Computed values

According to r2SCAN+rVV10, MgCr₂ZrTe₅ [C2/m] has a formation energy of -0.71 eV atom⁻¹. According to r2SCAN, Sc₂MoN [P4/nmm] has a magnetic moment of 0.00 μ_B/atom. According to r2SCAN, Pa₆GaSi [Fm3̄m] has a formation energy of -0.25 eV atom⁻¹. At the r2SCAN+rVV10 level, BiFeInTe₄ [P4/nmm] shows a maximum magnetic moment on an individual atom of 3.17 Bohr magnetons, a magnetic polarization J of 0.00 T, a magnitude of the spin polarization at the Fermi level of 0.00 % and an energy change from FM to the most stable non-FM ordering of -196 meV per magnetic atom. According to r2SCAN, Tc₄Os₃Al [P4/mmm] has a mass density of 14.53 g/cc, a formation energy with respect to competing phases of 161 meV atom⁻¹, an atomization energy per atom of 6.69 eV atom⁻¹ and a DOS(EF) of 0.92 per eV per atom. At the r2SCAN+U+rVV10 level, Ge₃MoO₆ [P1̄] shows a V/N of 14.8 Å³ per atom. At the r2SCAN+U level, GaCrVO₄ [Imma] shows a bulk modulus B of 201 GPa. According to r2SCAN+rVV10, ScGa2 [P6/mmm] has a theoretical band gap Eg of 0.00 eV. According to LDA against the same mixture, Dy₂ScGe₂ [P4/mbm] (compare: mixture) has a LDA decomposition energy (compound minus competing-phase mixture) of 3 meV atom⁻¹. According to r2SCAN, Fe₃Si₄B [I4/mcm] (remark: the magnetic order is undecided) has a magnetic moment of 0.11 μ_B/atom. According to r2SCAN, MnCuSn [F4̄3m] has a maximum magnetic moment on an individual atom of 4.07 Bohr magnetons, a magnetic polarization J of 0.87 T, a magnitude of the spin polarization at the Fermi level of 43 % and an energy change from FM to the most stable non-FM ordering of 103 meV per magnetic atom. At the r2SCAN level, ScIn₄N₅ [F4̄3m] shows a V/N of 20.0 Å³ per atom. At the r2SCAN level, magnesium metagermanate (MgGeO₃) [P2₁/m] shows a theoretical direct band gap of 3.51 eV. When MgGeO3 (Pbca) is measured, the optical gap is 5.68 eV (polycrystal, 295 K, diffuse reflectance). According to a study of an altermagnet's splitting in HSE06 (with r2SCAN+U's k-mesh correction), calcite-type ferric borate [R3̄c] (remark: from a coarse k-mesh) has an average altermagnetic spin splitting (HSE06) of 0.068 eV. According to r2SCAN, Nb₂FeCo [P2/c] (remark: the magnetic order is undecided) has a maximum magnetic moment on an individual atom of 3.09 Bohr magnetons, a magnetic polarization J of 0.92 T, a magnitude of the spin polarization at the Fermi level of 0.00 % and an energy change from FM to the most stable non-FM ordering of 0.0 meV per magnetic atom. At the r2SCAN level, vanadyl arsenate (VAsO₅) [P1] shows an electronic part of the relative permittivity at the r²SCAN level of 3.75. According to r2SCAN+rVV10, Bi₄TeS₅ [R3m] has a mass density of 6.79 g/cc, a formation energy with respect to competing phases of 32 meV atom⁻¹ and an atomization energy per atom of 3.20 eV atom⁻¹. According to r2SCAN+rVV10, KInSe₂ [I4/mcm] has a bulk modulus B of 27 GPa. At the r2SCAN+U level, Na₉Fe₄VMo₅O₂₈ [R3m] shows a magnetic moment of 0.00 μ_B/atom. According to r2SCAN, RbLi(NO₃)₂ [P2₁2₁2₁] has a formation energy of -1.03 eV atom⁻¹. According to r2SCAN+rVV10, Ga₂C₂ON₄ [R3̄] has a formation energy of -0.37 eV atom⁻¹. At the r2SCAN level, NiP [Pbca] shows a shear modulus of 79 GPa and a modulus of elasticity of 204 GPa. At the PBEsol+DMFT at 600 K with a fixed double counting, paramagnetic level, CoRhBi₃ [Cmmm] (double counting: fixed, kelvin: 600) shows a paramagnetic DMFT band gap of 0.0 eV, a ratio of the DMFT effective mass to the band mass of 2.80, a γ per formula unit (DMFT) of 48.4 mJ/(mol K²), a max. long-lived local moment mz (DMFT, PM phase) of 1.31 Bohr magnetons and a maximum root-mean-square z component of the instantaneous local moment in DMFT of 1.76 Bohr magnetons. At the AFQMC on cohesion (against r2SCAN) level, cesium strontium iodide (CsSrI₃) [Cmcm] shows a cohesive energy correction ΔE_coh from AFQMC of 0.09 eV atom⁻¹.